trigonal AsBNP (P3m1, trigonal) | PET-OMat-S (machine-learned potential) (remark: doubtful: the cell is unstable against strain in DFT) | stiffness matrix element C11 120.5 GPa | stiffness matrix element C12 24.36 GPa | stiffness matrix element C13 30.84 GPa | stiffness matrix element C33 61.43 GPa | stiffness matrix element C44 -11.79 GPa
orthorhombic ordered CsSnBr1.5I1.5 (Pmmm, orthorhombic), +0.75% biaxial strain in the (001) plane | HSE06@PBE | calculated direct band gap 1.022 eV; vs lab value: unstrained CsSnBr1.5I1.5 (alloy, Pm-3m): band gap 1.56 eV (diffuse reflectance)
hexagonal ordered V5Ge1.5Si1.5 (P-62m, hexagonal) | DFT (PBEsol) | E_form -0.48 eV atom⁻¹
AuInSn3 (Cc), -0.5% uniaxial strain along [001] | PET-OMat-S (machine-learned potential) | cell volume per atom 26.1 Å^3/atom
tetragonal ordered AlP0.5As0.5 (P-4m2, tetragonal) | DFT (PBE) | calculated band gap 1.27 eV
marcasite FeS2 | DFT (PBEsol) | arithmetic mean of the Voigt and Reuss shear moduli 138.9 GPa | Young's modulus E in the Hill approximation 329.1 GPa | polycrystalline Poisson's ratio ν (Hill average) 0.184 | longitudinal sound velocity v_l (polycrystalline) 8.388 km/s | polycrystalline transverse sound velocity 5.218 km/s; vs lab value: FeS2 (Pa-3): longitudinal speed of sound 7.865 km/s (295 K, Voigt-Reuss-Hill average of measured elastic constants), transverse speed of sound 5.01 km/s (from the shear modulus and density); FeS2 (pyrite, Pa-3): shear modulus 125.8 GPa (isotropic mean value for mineral), Young's modulus 286.8 GPa (298 K, average value), Poisson's ratio 0.137
trigonal ordered Sc0.5Ga0.5N (P3m1, trigonal), on the lattice of ScAlN2 | DFT (PBEsol) | static dielectric constant κ 12.4
Mg2Pb (Fm-3m), +1% uniaxial strain along [110] | DFT (PBE) | calculated band gap 0.00 eV
orthorhombic ordered Hf0.25Zr0.5Ti0.25N (Imm2, orthorhombic) | PET-MAD-S 1.6 (machine-learned potential) | lowest optical phonon frequency at Γ (imaginary shown as negative) 154.8 cm^-1
hexagonal ordered W0.75Mo0.25S2 (P-6m2, hexagonal) | r2SCAN+D3(BJ) | E_form -1.02 eV atom⁻¹
monoclinic ordered AlSe0.25S0.75 (Pm, monoclinic) | GW (G₀W₀@PBE) | calculated band gap 2.78 eV
tetragonal InMnNi2 (P4/mmm, tetragonal) | DFT (PBE) (remark: doubtful) | energy relative to the ordered Fm-3m structure 25.53 meV/atom
tetragonal GeSc2Se2Te2 (I-4m2, tetragonal) | PET-OMAD-S (machine-learned potential) | lowest optical phonon frequency at Γ (imaginary shown as negative) -63.33 cm^-1
orthorhombic C2CrTm (Pnma, orthorhombic) | DFT (PBE) | a 5.324 Å | lattice parameter b 3.412 Å | lattice constant c 10.08 Å
cubic F6NaSb (Fm-3m, cubic) | PET-OMAD-S+D3(BJ) (machine-learned potential) | cell volume per atom 18.2 Å^3/atom; vs lab value: volume 17.13 Å³/atom (diffraction)
tetragonal FeLi2Te2 (P-4m2, tetragonal) | r2SCAN meta-GGA (remark: not the ground state) | calculated band gap 0.00 eV